compound; symmetry; system; method; remark; volume per atom [A^3/atom]; expt.
Na2VOsO6; R-3; -; CHGNet 0.3.0 (machine-learned potential); -; 11.0; -
Rb2AuAlF6; Fm-3m; -; TPSS; -; 16.3; -
cubic Fe7Ni; Im-3m; (111) biaxial strain, ε = +0.8%; CHGNet 0.3.0 (machine-learned potential); -; 11.7; -
cubic HfCo2; Fd-3m; -; r2SCAN meta-GGA; -; 13.0; volume 13.68 Å³/atom (diffraction)
monoclinic Cs4KF5; C2/m; -; SevenNet-l3i5 (machine-learned potential); -; 27.0; -
ZrNbCN; P4mm; P4mm order with 17% unlike pairs; r2SCAN+D3(BJ)-ATM; -; 11.7; -
Li16Ta2N8O; R-3; -; DFT (PBE); -; 9.7; -
Ga2AlN2Sb; P3m1; -; DFT (PBE); -; 16.9; -
orthorhombic WMo2; Fmmm; (001) biaxial strain, ε = +1.5%; EAM (force field); -; 16.0; -
monoclinic YInO2Se; P2/m; at 10 gigapascals; MACE-MPA-0 (machine-learned potential); -; 17.6; -
monoclinic Ge2Sn2S3Se; Pm; at 2 gigapascals; PET-OMat-S (machine-learned potential); -; 23.2; -
zinc-blende GaN; F-43m; -; GFN1-xTB (tight binding); -; 12.9; GaN (P63mc): volume 11.52 Å³/atom (diffraction)
trigonal GeSi7C8; P3m1; -; r2SCAN meta-GGA; -; 10.5; -
gamma-Zn3P2O8; P21/c; uniaxial strain ε = +1% along [010]; DFT-LDA; -; 11.6; unstrained Zn3P2O8 (C2/c): volume 12.80 Å³/atom (diffraction)
rhombohedral perovskite cesium germanium trichloride; -; uniaxial strain ε = -0.75% along [1-100]; SevenNet-l3i5 (machine-learned potential); -; 34.6; -
rutile-type magnesium fluoride; -; (001) biaxial strain, ε = +2%; SevenNet-0 (machine-learned potential); -; 11.6; unstrained MgF2 (P42/mnm): volume 10.73 Å³/atom (diffraction)
tetragonal NaSb2NbO6; P4mm; -; DFT-LDA; -; 14.0; -
rock-salt nickel(II) oxide; -; -; MACE-MPA-0 (machine-learned potential); not the ground state; 9.6; volume 9.12 Å³/atom (diffraction)
CuAu-I ordered GaInAs2; P-4m2; -0.5% biaxial strain in the (001) plane; PET-OMat-S (machine-learned potential); -; 26.6; -
monoclinic PtNi3; C2/m; uniaxial strain ε = -1% along [010]; DFT (PBE); -; 12.2; -
LiNiO6Cl; P312; -; RPBE; -; 10.5; -
cubic rubidium germanium iodide; -; -; PET-MAD-S 1.6 (machine-learned potential); -; 41.2; volume 43.07 Å³/atom (diffraction)
trigonal MgZn4O5; P3m1; 10% unlike-species pairs, P3m1 ordering; MACE-MPA-0 (machine-learned potential); -; 12.4; -
Co2Ni6Si3Ge; P3m1; -; PET-OMat-S (machine-learned potential); -; 11.1; -
tetragonal ZrCuSiAs; P4/nmm; -; DFT (PBEsol); -; 15.8; -
rhombohedral Pb5C4Ge; R3m; at 1 gigapascals; PW91; -; 22.1; -
rhombohedral InAlN2; R-3m; -; DFT (PBEsol); -; 10.6; -
Ge2Bi2Te5; R3m; +0.75% biaxial strain in the (0001) plane; rev-vdW-DF2; -; 32.1; -
cubic PbHfS3; Pm-3m; -; DFT (PBE); -; 24.3; PbHfS3 (Pnma): volume 23.40 Å³/atom (diffraction)
CsNbO3; Pm-3m; -; MACE-MPA-0 (machine-learned potential); -; 14.6; CsNbO3 (P21/c): volume 18.67 Å³/atom (diffraction)
monoclinic HZO; Pc; (001) biaxial strain, ε = -1.6%; PET-OMAD-S (machine-learned potential); -; 10.8; -
SnSiO4; P2; -; rigid-ion Morse (force field); -; 14.8; -